DFT results

As measured, NbCr2 (Fd-3m) has a volume of 14.13 Å³/atom (diffraction). When C15 NbCr$_{2}$ in No. 227 is calculated with PBEsol, the atomic volume is 13.5 Å3/atom.
We ran PBEsol on Ti4MnCr in Cmmm (1 + 1 superlattice) and found that its atomic volume is 14.3 Å3/atom.
When La$_{2}$TaNbO$_{8}$ in No. 8 (periodic 1/1 multilayer) is calculated with MACE-MPA-0 (machine-learned potential), the atomic volume is 14.1 Å3/atom.
When Pb$_{2}$CdSe$_{3}$ in No. 71 is calculated with HSE06, the atomic volume is 27.3 Å3/atom.
When Ti2Co4CuRh in P4/mmm (2 + 2 superlattice) is calculated with r2SCAN (remark: doubtful), the atomic volume is 12.2 Å3/atom.
When La4Pd4CuAg in Pmma (2 + 2 superlattice) is calculated with r2SCAN, the atomic volume is 23.9 Å3/atom.
Measurements on MnO4W (P2/c) find a volume of 11.58 Å³/atom (diffraction). We ran PBEsol on orthorhombic MnO$_4$W in Cmcm, #63 (remark: not the ground state) and found that its atomic volume is 13.9 Å3/atom.
When chalcopyrite CuGaTe2 in I-42d is calculated with HSE06, the atomic volume is 27.6 Å3/atom.
When Co$_{4}$LiGaGe$_{2}$ in No. 129 (periodic 2/2 multilayer) is calculated with r2SCAN (remark: doubtful), the atomic volume is 11.3 Å3/atom.
We ran LDA on AlInSe$_{2}$ in No. 123 (periodic 1/1 multilayer) and found that its atomic volume is 21.9 Å3/atom.
In experiments on SiSe2 (Ibam), the volume is 28.25 Å³/atom (diffraction). When silicon(IV) selenide in No. 72 is calculated with r2SCAN+D3(BJ) (remark: doubtful: it relaxed to a cell whose proportions differ from the given one's by over 8%), the atomic volume is 28.0 Å3/atom.
When Sn (I41/amd) is measured, the volume is 27.06 Å³/atom (298 K, diffraction). When hexagonal close-packed elemental tin is calculated with PBEsol, the atomic volume is 26.3 Å3/atom.